{"compound": "ordered CdSnSb1.5P0.5", "space_group": "C2, No. 5", "method": "r2SCAN+rVV10", "calculated E_gap [eV]": 0.1}
{"compound": "orthorhombic lanthanum lutetium oxide", "lab value": "optical gap = 5.6 eV (perovskite)", "method": "an optimally tuned hybrid with spin-orbit coupling", "calculated E_gap [eV]": 7.0}
{"compound": "zinc silicate (Zn2SiO4)", "space_group": "Pbca, No. 61", "lab value": "Zn2SiO4 (willemite, R-3): band gap = 5.4 eV", "method": "DD-RSH-CAM with spin-orbit coupling", "calculated E_gap [eV]": 6.7}
{"compound": "Hg3Zn2TeS4", "space_group": "Imm2", "method": "r2SCAN+rVV10", "calculated E_gap [eV]": 0.0}
{"compound": "Pb2Bi2Se5", "space_group": "Pnma, No. 62", "method": "r2SCAN+rVV10", "calculated E_gap [eV]": 0.8}
{"compound": "NaAuGa3", "space_group": "I4mm, No. 107", "method": "r2SCAN+rVV10", "calculated E_gap [eV]": 0.0}
{"compound": "ordered Ga0.75Al0.25N", "space_group": "Pm, No. 6", "lab value": "Ga0.75Al0.25N (alloy, P63mc): band gap = 3.95 eV (film, 106 nm, 300 K, spectroscopic ellipsometry)", "method": "HSE06", "calculated E_gap [eV]": 3.7}
{"compound": "barium squarate (BaC4O4)", "space_group": "I4/mcm, No. 140", "method": "HSE06", "calculated E_gap [eV]": 4.2}
{"compound": "Na6Zn4O6(O2)", "space_group": "P-1, No. 2", "method": "HSE06", "calculated E_gap [eV]": 3.4}
{"compound": "Ba2S3", "space_group": "I4_1md, No. 109", "method": "HSEsol", "calculated E_gap [eV]": 2.5}
{"compound": "CuCdAlS3", "space_group": "C222_1, No. 20", "method": "HSE06", "calculated E_gap [eV]": 2.5}
{"compound": "NbMn", "space_group": "Pm-3m, No. 221", "method": "r2SCAN", "calculated E_gap [eV]": 0.0}
{"compound": "HfZrS6", "space_group": "Pm", "method": "r2SCAN+D4", "calculated E_gap [eV]": 1.4}
{"compound": "EuCu2O4", "space_group": "I4_1/a, No. 88", "method": "r2SCAN", "calculated E_gap [eV]": 0.0}
{"compound": "CaMg2P2", "space_group": "P-3m1, No. 164", "method": "HSE06", "calculated E_gap [eV]": 2.1}
{"compound": "Sr7Al12HfO24Se2", "space_group": "Cm", "method": "HSE06", "calculated E_gap [eV]": 2.0}
{"compound": "Lu3Ni2Ga4", "space_group": "Pnma", "method": "r2SCAN", "calculated E_gap [eV]": 0.0}
{"compound": "Rb3GaSb2", "space_group": "Ibam", "method": "HSE06 with spin-orbit coupling", "calculated E_gap [eV]": 1.0}
{"compound": "B20 ruthenium monosilicide", "lab value": "band gap = 0.26 eV (electrical transport)", "method": "r2SCAN+rVV10", "calculated E_gap [eV]": 0.3}
{"compound": "Ca(SeH)I", "space_group": "P6_3mc, No. 186", "method": "HSE06", "calculated E_gap [eV]": 4.5}
{"compound": "SnIrSe", "space_group": "Pbca, No. 61", "method": "r2SCAN", "calculated E_gap [eV]": 0.8}
{"compound": "SrIn2P2", "space_group": "P6_3/mmc, No. 194", "method": "HSE06", "calculated E_gap [eV]": 1.0}
{"compound": "silicon disulfide (SiS2)", "space_group": "P6_3mc, No. 186", "method": "GW (G0W0@r2SCAN)", "calculated E_gap [eV]": 2.5}
{"compound": "sodium orthotitanate (Na4TiO4)", "space_group": "P-1, No. 2", "method": "HSE06", "calculated E_gap [eV]": 5.0}
{"compound": "CuAlTeSe", "space_group": "I2_12_12_1, No. 24", "method": "HSE06", "calculated E_gap [eV]": 1.9}
{"compound": "Pb3Te2Br2", "space_group": "R-3m", "method": "HSE06", "calculated E_gap [eV]": 1.7}
{"compound": "yttrium thiophosphate (YPS4)", "space_group": "P-1, No. 2", "method": "G0W0 with spin-orbit coupling", "calculated E_gap [eV]": 3.6}
{"compound": "silver sulfide (Ag2S)", "space_group": "Cmcm, No. 63", "lab value": "Ag2S (P21/c): band gap = 0.9 eV (300 K)", "method": "HSE06", "calculated E_gap [eV]": 1.7}
{"compound": "LiCuIn2Te4", "space_group": "I-4, No. 82", "method": "HSEsol", "calculated E_gap [eV]": 1.6}
{"compound": "CdGa2Se2S2", "space_group": "C2, No. 5", "lab value": "CdGa2Se2S2 (phase not stated): band gap = 2.67 eV (300 K, direct, absorption)", "method": "r2SCAN+rVV10", "calculated E_gap [eV]": 2.3}
{"compound": "NaGaO2", "space_group": "Pbca", "method": "r2SCAN", "calculated E_gap [eV]": 3.5}
{"compound": "Y3IrO6", "space_group": "R-3, No. 148", "method": "DD-RSH-CAM with spin-orbit coupling", "calculated E_gap [eV]": 4.9}